{"compound": "tetragonal BaTi2Nb2O6", "space_group": "P4/mmm, #123", "method": "HSE", "heat of formation [eV per atom]": -2.73}
{"compound": "SiO2", "space_group": "Pm-3m", "method": "r2SCAN0", "theoretical min. direct gap [eV]": 8.59, "ρ [g/cc]": 1.43, "ΔE vs. competing phases [meV atom⁻¹]": 22, "measured": "SiO2 (P42/mnm): optical gap 8.75 eV (single crystal, 290 K, optical absorption threshold); SiO2 (amorphous, fused quartz): density 2200 kg/m³ (298 K)"}
{"compound": "Cd2SnSiN4", "space_group": "Pmn21", "system": "(110) surface", "method": "r²SCAN", "surface formation energy [J m-2]": 1.43}
{"compound": "orthorhombic Rh3B(010) slab", "space_group": "Cmcm, #63", "method": "r²SCAN", "electron work function [eV]": 4.93}
{"compound": "orthorhombic TiTaN(130) slab", "space_group": "Cmmm, #65", "method": "r²SCAN", "surface formation energy [J m-2]": 2.56}
{"compound": "Hf4InN", "space_group": "P2/m", "system": "dilute Co solute", "method": "r²SCAN", "solution energy of Co [eV]": 0.57, "ΔH_sol(Co) at saturation [eV]": 1.39, "change in crystal volume on incorporating a single cobalt impurity [Å3]": -7.5}
{"compound": "Ga11AlSi36C36N12", "space_group": "Cm", "method": "r²SCAN", "atomic volume [Å3/atom]": 10.5}
{"compound": "tetragonal zinc aluminum selenide", "space_group": "I-4, #82", "method": "r²SCAN", "atomic volume [Å3/atom]": 24.1, "measured": "volume 23.58 Å³/atom (diffraction)"}